crystal	space group	method	remark	θD^el [K]	measured
Ga3Al2P2Sb3	Imm2	PET-MAD-S 1.6 (machine-learned potential)	-	315.3	-
RbPbI3	Cmcm	GGA-PBEsol	-	105.0	-
WC-type NbN	P-6m2	MACE-MPA-0 (machine-learned potential)	-	701.2	NbN (hexagonal epsilon-NbN, P63/mmc): Debye temperature 738 K (ceramic, 300 K, from elastic constants, ultrasonic interferometry)
cubic Heusler Mn3Ga	-	GGA-PBEsol	not the ground state	468.6	-